Calculated properties

Formula & Symmetry & System & Functional & Remark & Result & experimental value \\
\hline
Ga2SeS & P-6m2 & at 2 GPa & r2SCAN+rVV10 & - & volume per atom 21.9 Å³ per atom & - \\
Li2InMg & Fm-3m & at 2 GPa & LDA & - & polycrystalline Poisson's ratio ν (Hill average) 0.220; aggregate compressional wave velocity V_P 4.866 km/s; transverse acoustic velocity v_T in polycrystalline form 2.917 km/s; elastic Debye temperature θ_D 376.2 K & - \\
SrCa3Si8 & C222 & -2.4% uniaxial strain along [010] & PBEsol & - & density of states N(E) averaged over approximately E_F ± 0.4 eV 0.286 states/eV per atom; applied uniaxial stress (σ > 0 for tension) -3.508 GPa & - \\
WCu & P4/mmm & -3% biaxial strain in the (001) plane & rev-vdW-DF2 & without LO-TO splitting & highest optical phonon frequency at Γ 233 1/cm & - \\
MgTaNbO6 & P42nm & - & PBEsol & without LO-TO splitting & highest optical phonon frequency at Γ 865 1/cm & - \\
Si5C7 & Cm & -1% biaxial strain in the (010) plane & SevenNet-l3i5 (machine-learned potential) & - & volume per atom 10.7 Å³ per atom & - \\
rock-salt zirconium monoxide & - & - & PBEsol & - & density 7.674 g/cc; mean distance to the closest neighbouring atom 2.264 Å; cell parameter a 4.527 Å; average of the 6 shortest interatomic distances from the O site 2.264 Å & a = 4.62 Å (diffraction) \\
ZrPtSe4 & - & nanosheet & PBE & - & computed lowest direct bandgap 0.701 eV & - \\
α-NaAlO2 & R-3m & +0.5% uniaxial strain along [1-100] & PBEsol & - & computed bandgap 4.88 eV & - \\
Os4GeSi3 & R3 & - & MS2 & - & computed bandgap 0.49 eV & - \\
GeGaSbTe4 & - & nanosheet & PBE & - & density of states N(E) averaged over approximately E_F ± 0.2 eV 0.379 states/eV per atom & - \\
quadruple perovskite NaMn7O12 & Im-3 & - & PBE+U & - & cell parameter a 7.435 Å & a = 7.308 Å (CaCu3Mn4O12 type) \\
Li6S2HI & C2 & +3% biaxial strain in the (001) plane, other dimensions held & PBEsol & - & mean distance to the closest neighbouring atom 2.256 Å; d_min(H–first shell) 1.892 Å; longest H–neighbour distance in the first coordination sphere 1.911 Å & - \\
Cr4MnFeB4 & P4/m & - & PBEsol & - & total magnetic moment per atom 0.31 μB per atom & - \\
Ge3Si3N8 & P-6 & +2.4% biaxial strain in the (0001) plane, other dimensions held & PBEsol & - & static ε_r 9.3 & - \\
LaSiGeTaO8 & I-4m2 & -1.5% biaxial strain in the (100) plane & HSE06@PBE & - & computed bandgap 5.04 eV & - \\
Hf3ZrO8 & I-42m & -1% uniaxial strain along [001] & PBEsol & doubtful & directional harmonic mean hole mass ⟨1/m_h*⟩⁻¹ 1.775 m_0 & - \\
Mn3PtN & R-3m & at 16 GPa & LDA & - & total magnetic moment per atom 0.00 μB per atom & - \\
Si11GeN16 & P1 & -2% uniaxial strain along [001] & r2SCAN & - & longest N–neighbour distance in the first coordination sphere 1.832 Å; average lateral strain 0.499 % & - \\
Ag2Cd & I4/mmm & +1.5% biaxial strain in the (001) plane & PBEsol & - & cell parameter a 3.436 Å; lattice parameter c 9.070 Å; density 10.18 g/cc; mean distance to the closest neighbouring atom 2.853 Å; d_min(Cd–first shell) 2.871 Å; longest Cd–neighbour distance in the first coordination sphere 3.436 Å & - \\
CoIr2RuSi4 & Pm & at 6 GPa & r2SCAN & - & cell parameter a 5.552 Å; lattice parameter b 2.953 Å; lattice parameter c 6.297 Å; density 10.56 g/cc; mean distance to the closest neighbouring atom 2.355 Å; average of the 10 shortest interatomic distances from the Ir site 2.628 Å & - \\
PbSnSTe & Pmm2 & -1.5% biaxial strain in the (001) plane & MACE-MPA-0 (machine-learned potential) & - & volume per atom 31.3 Å³ per atom & - \\
BeCd2ZnSe4 & Pmm2 & - & PET-OMat-S (machine-learned potential) & without LO-TO splitting & highest optical phonon frequency at Γ 446 1/cm & - \\
ZrPdTe4 & P2/m & - & rev-vdW-DF2 & - & formation energy per atom -0.50 eV atom⁻¹ & - \\